DFT results

SevenNet-0 (machine-learned potential) run on tantalum germanide (TaGe) (Fm-3m, No. 225) finished: volume = 17 Å³/atom
MACE-MPA-0 (machine-learned potential) run on KNbO2S (P4mm, No. 99), (001) plane strained biaxially by +1.5% finished: volume = 20 Å³/atom
PBEsol run on L12 LaPb3 (Pm-3m) finished: volume = 29 Å³/atom; vs experiment: volume = 29.52 Å³/atom (diffraction)
revPBE run on tetragonal WSi2, (100) plane strained biaxially by -1.5% finished: volume = 13 Å³/atom; vs experiment: unstrained WSi2 (I4/mmm): volume = 13.48 Å³/atom (diffraction)
PBEsol run on potassium lithium niobium selenide (KLiNb2Se4) (P-3m1, No. 164), +1% strain applied along the [11-20] axis finished: volume = 20 Å³/atom
GFN1-xTB (tight binding) run on ZrSi4C5 (P3m1) finished: volume = 12 Å³/atom
r²SCAN run on Li2MgPb intermetallic (P63/mmc, No. 194) finished: volume = 23 Å³/atom; vs experiment: Li2MgPb (Fm-3m): volume = 19.49 Å³/atom (diffraction)
PBE+rVV10L run on 1T-RhTe2 (P-3m1), -1.2% biaxial strain in the (0001) plane finished: volume = 24 Å³/atom; vs experiment: unstrained RhTe2 (Pa-3): volume = 22.27 Å³/atom (diffraction)
PBEsol run on Y2CoAg intermetallic (P4/mmm, No. 123) finished: volume = 20 Å³/atom
PBE+D3(BJ) run on wurtzite AlSb, (0001) plane strained biaxially by +1.5% finished: volume = 30 Å³/atom; vs experiment: unstrained AlSb (F-43m): volume = 28.86 Å³/atom (diffraction)
PBE run on PbSnO2S (I4mm, No. 107) finished: volume = 18 Å³/atom
SevenNet-0 (machine-learned potential) run on Ge3Si (P-4m2, No. 115) finished: volume = 23 Å³/atom